| compound | symmetry | case | observed | functional | remark | result |
|---|---|---|---|---|---|---|
| ZrCu$_2$As$_2$ | #164 | - | - | DFT-LDA | - | calculated E$_g$ 0.00 eV |
| open-framework Si (Si24) | Cmcm | -0.5% biaxial strain in the (010) plane | unstrained Si (Cmcm): band gap 1.29 eV (powder, optical absorption edge) | HSE06 hybrid DFT | - | calculated E$_g$ 1.03 eV |
| InMgNb$_4$Hf$_4$ | #65 | - | - | PET-OMat-S (machine-learned potential) | - | formation energy from the elements -0.06 eV/atom |
| MoWN | #12 | - | - | HSE06 hybrid DFT | - | density of states N(E) averaged over approximately E$_F$ ± 0.2 eV 0.402 states/eV per atom |
| TaBaNO$_2$ | #99 | - | - | SevenNet-l3i5 (machine-learned potential) | - | V/N 14.5 Å3/atom |
| TiRhAl5 | P4/mmm | - | - | DFT (PBEsol) | - | formation energy from the elements -0.55 eV/atom |
| BiPb$_2$Zn$_2$AsSb$_2$ | #1 | - | - | PET-MAD-S 1.6 (machine-learned potential) | - | shear sound speed (polycrystalline) 1.636 km/s; Debye temperature Θ$_D$ from the average sound velocity 172.0 K |
| Cd$_3$BeSeTe$_3$ | #160 | - | - | N12 | - | calculated E$_g$ 0.60 eV |
| Sn$_2$Ti$_3$Zr$_3$Si | #189 | - | - | r²SCAN+SOC | - | density of states N(E) averaged over approximately E$_F$ ± 0.2 eV 0.516 states/eV per atom |
| Mo$_3$Ti$_3$Ge$_2$Si | #189 | - | - | HSE06 hybrid DFT | without LO-TO splitting | highest optical phonon frequency at Γ 451 1/cm |
| SbTeO | I4/mmm | - | - | DFT-LDA | doubtful: it includes the strain energy of another functional's geometry | formation energy from the elements -0.71 eV/atom |
| Ti3Pd5 | P4/mmm | +0.8% biaxial strain in the (110) plane | - | r2SCAN meta-GGA | - | density of states N(E) averaged over approximately E$_F$ ± 0.2 eV 0.638 states/eV per atom; elastic strain energy 1.904 meV atom⁻¹; ⟨σ$_∥$⟩ (tension positive) 2.381 GPa |
| Y2Sc3N5 | R3m | - | - | DFT (PBEsol) | without LO-TO splitting | highest optical phonon frequency at Γ 681 1/cm |
| Cd$_2$CaRb$_2$O$_4$ | #12 | - | - | DSH | - | calculated smallest direct gap 3.974 eV |
| PdAgO2 | Pmmm | +2% biaxial strain in the (001) plane | - | rev-vdW-DF2 | - | density of states N(E) averaged over approximately E$_F$ ± 0.2 eV 0.411 states/eV per atom; ⟨v$_F$⟩ 3.321 10⁵ m/s; elastic strain energy 4.356 meV atom⁻¹; ⟨σ$_∥$⟩ (tension positive) 2.788 GPa |
| Al3BN2As2 | P3m1 | - | - | rMS-RPBEl | - | formation energy from the elements -0.45 eV/atom |
| LaMg$_2$Ca | #71 | - | - | DFT (PBEsol) | - | density of states N(E) averaged over approximately E$_F$ ± 0.4 eV 0.940 states/eV per atom |
| CsFr$_3$Br$_4$Cl$_4$ | #38 | - | - | PET-MAD-S 1.6 (machine-learned potential) | - | formation energy from the elements -1.64 eV/atom |
| CdMgTe$_2$ | #31 | - | - | r2SCAN meta-GGA | - | calculated smallest direct gap 1.998 eV |
| TiHf$_2$Se$_6$ | #148 | - | - | PET-MAD-S 1.6 (machine-learned potential) | doubtful: it includes the strain energy of another functional's geometry | formation energy from the elements -1.45 eV/atom |
| Hf$_2$NaN$_3$ | #164 | (0001)-plane biaxial strain: +1% | - | PET-MAD-S 1.6 (machine-learned potential) | without LO-TO splitting | highest optical phonon frequency at Γ 618 1/cm |
| FeN4 | P-1 | - | - | LAK | - | largest single-site spin moment (m$_{max}$) 0.000 μB |
| Y$_2$SeSCl$_2$ | #25 | - | - | optPBE-vdW | - | max. Γ phonon freq. (computed cell) 267.2 1/cm; ΔE$_{mix}$ vs. Pmmn YSCl and Pmmn YSeCl 10.26 meV atom⁻¹ |
| CsVTe3 | C2221 | on the lattice of CsVSe3 | - | HSE06 hybrid DFT | - | calculated E$_g$ 0.00 eV |
| InGa3As2SbP | Pm | - | - | HSE06 hybrid DFT | - | calculated E$_g$ 0.21 eV |
| TaTi$_2$N$_3$ | #139 | - | - | DFT (PBEsol) | - | compression modulus 317 GPa |
| Li$_2$AgPS$_4$ | #121 | +2.25% [100]/[001] shear strain | - | DFT (PBEsol) | - | softest optical mode frequency at q = 0 (negative if unstable) 50.08 1/cm |
| PSeCl | #156 | keeping the AsSeCl lattice | - | HSE06+D3 | - | ⟨d$_{NN}$⟩ 2.553 angstrom; mean distance d$_{avg}$ of the 6 nearest atoms from the P site 2.572 angstrom |
| Ga$_3$PdLa | #107 | - | - | HSE06 hybrid DFT | - | density of states N(E) averaged over approximately E$_F$ ± 0.2 eV 0.349 states/eV per atom |
| 2H-TaS2 | P63/mmc | -1.5% uniaxial strain along [11-20] | unstrained TaS2 (2H, P63/mmc): highest zone-centre phonon 400 cm⁻¹ (Raman spectroscopy) | HSE06+D3(BJ) | without LO-TO splitting | highest optical phonon frequency at Γ 424 1/cm |
| Pt$_4$La$_4$SbP$_3$ | #44 | keeping the La$_4$Pt$_4$SbAs$_3$ lattice | - | DFT-LDA | - | density of states N(E) averaged over approximately E$_F$ ± 0.4 eV 0.410 states/eV per atom |
| VMg$_2$O$_4$ | #12 | - | - | OFR2 | - | net spin moment 0.14 μB per atom |